Simulation summary

Formula  Space group  Case  Theory  Remark  Result  observed
InGa2P2Sb  Imm2, #44  -  r²SCAN  -  calculated energy gap 0.4 eV  -
CdS  P3m1, #156  -  r²SCAN  -  mass per unit volume 4.711 g/cc; average nearest-neighbor distance 2.548 Å; a-axis length 4.162 Å; lattice parameter c 67.89 Å; mean bond length between the Cd site and its 4 nearest neighbours 2.548 Å  CdS (hexagonal, P63mc): density = 4.82 g/cm³ (298 K)
PuAl3  Pm-3m  -  HSE12s  not the ground state  calculated energy gap 0.0 eV  -
Si2HCl5  P2_1/c, #14  -  DD-RSH-CAM  -  calculated E_g (direct) 8.530 eV  -
Ca2SnPbAsP  P4mm  +1% biaxial strain in the (001) plane  HISS  -  N(E) within ~0.2 eV of E_F 0.200 states/eV per atom; strain-induced change in total energy 2.068 meV/atom; average of the two in-plane principal stresses (tension taken as positive) 1.180 GPa  -
Pb3O4  P2_1/c, #14  -  rVV10  -  calculated energy gap 1.8 eV  Pb3O4 (P42/mbc): band gap = 2.1 eV (powder, optical)
Cs2InBiI6  R3, #146  sheared by +2.25% between the [1-100] and [0001] axes  SevenNet-0 (machine-learned potential)  doubtful: it relaxed to a cell whose proportions differ from the given one's by over 8%  strain-induced change in total energy 0.450 meV/atom; τ 0.066 GPa  -
C6H4S4  P21/c  at 4.5 GPa  r2SCAN+D3(BJ)  -  calculated E_g (direct) 0.975 eV  -
Pt2PdSe6  P-31c, #163  -  r2SCAN+D3(BJ)  -  calculated energy gap 0.0 eV  -
TeAsCl  P3m1, #156  -  rev-vdW-DF2  -  c33 36.88 GPa; c44 16.11 GPa; ν (Hill average) 0.247  -
HfSn2S6  -  sheet, +2.4% biaxial strain in its plane  r²SCAN  -  VBM depth below vacuum 7.1 eV  -
Ge6S2SeTe3  C2/m  -  PET-OMat-S (machine-learned potential)  -  E_form -0.1 eV per atom  -
Ti4CdAu  Pmmn, #59  -  MACE-MPA-0 (machine-learned potential)  -  VRH shear modulus G 40.73 GPa; isotropic Young's modulus in the Voigt–Reuss–Hill (VRH) scheme 109.1 GPa; ν (Hill average) 0.339; polycrystalline P-wave velocity 4.612 km s⁻¹; polycrystalline transverse sound velocity 2.276 km s⁻¹; Debye temperature from elastic wave velocities 292.3 K  -
Cu8Sn3  C2/m  -  SevenNet-0 (machine-learned potential)  -  bulk modulus 110 GPa  -
HfO2  Fm-3m, #225  fixed AmO2 cell  HSE12  -  calculated energy gap 5.3 eV  unstrained HfO2 (phase not stated): band gap = 5.9 eV
HfCr2In  P4/mmm, #123  -  OFR2  not the ground state  E_form 0.2 eV per atom  -
Zr3V2Se10  C2/m  -  r2SCAN+D3(BJ)  -  mean bond length between the V site and its 6 nearest neighbours 2.538 Å  -
Y5SiSe4  I4/m, #87  -  MACE-MPA-0 (machine-learned potential)  without LO-TO splitting  top zone-centre optical mode 308 cm-1  -
VSnS3Se  P3m1, #156  -  TM  doubtful: it includes the strain energy of another functional's geometry  E_form -0.5 eV per atom  -
CoPtPd2  I-4m2  -  PET-OMat-S (machine-learned potential)  -  c44 92.18 GPa; ν (Hill average) 0.328; polycrystalline P-wave velocity 4.392 km s⁻¹; polycrystalline transverse sound velocity 2.222 km s⁻¹; Debye temperature from elastic wave velocities 304.6 K  -
Ti2TaV3C4  P-3m1  -  r2SCAN+rVV10  -  net magnetization 0.2 Bohr magnetons per atom  -
In8As7Sb  P-4m2  +3.6% biaxial strain in the (001) plane, other dimensions held  GAM  -  strain-induced change in total energy 19.82 meV/atom; average of the two in-plane principal stresses (tension taken as positive) 2.615 GPa  -
FePtPdNi  Pmm2  -2.4% biaxial strain in the (100) plane  PBEsol  -  N(E) within ~0.4 eV of E_F 0.935 states/eV per atom; spin polarisation near the Fermi level -55.83 %; highest spin magnetic moment among all atomic sites 3.174 μ_B; strain-induced change in total energy 15.31 meV/atom; average of the two in-plane principal stresses (tension taken as positive) -7.938 GPa  -
TaAs  I4_1md, #109  ε_[100] = -2%, uniaxial  HISS  -  calculated energy gap 0.0 eV  -
MnCr3Pt12  Im-3m  -  r²SCAN  -  E_form -0.4 eV per atom  -
LaScCu2Ni2  P-3m1  -  HSE06  -  N(E) within ~0.2 eV of E_F 0.390 states/eV per atom  -
GeSb2Te4  -  sheet, +2% uniaxial strain along a shortest lattice vector  r²SCAN  doubtful  VBM depth below vacuum 5.2 eV  -
Zn2AlNS2  Cmc2_1, #36  -  HSE06  -  average volume per atom 16 A^3/atom  -
Hg3ZnSe2Te2  Pmm2, #25  -  r²SCAN  -  bulk modulus 47 GPa  -
C12H10O2  P21/c  -  rVV10  -  E_form -0.1 eV per atom  -
HgZnTe2  P63mc  -  PET-OMat-S (machine-learned potential)  -  E_form -0.3 eV per atom  -
IrRhZnGa  F-43m, #216  -  HSE06  -  N(E) within ~0.2 eV of E_F 0.194 states/eV per atom; ⟨v_F⟩ 11.47 10⁵ m/s  -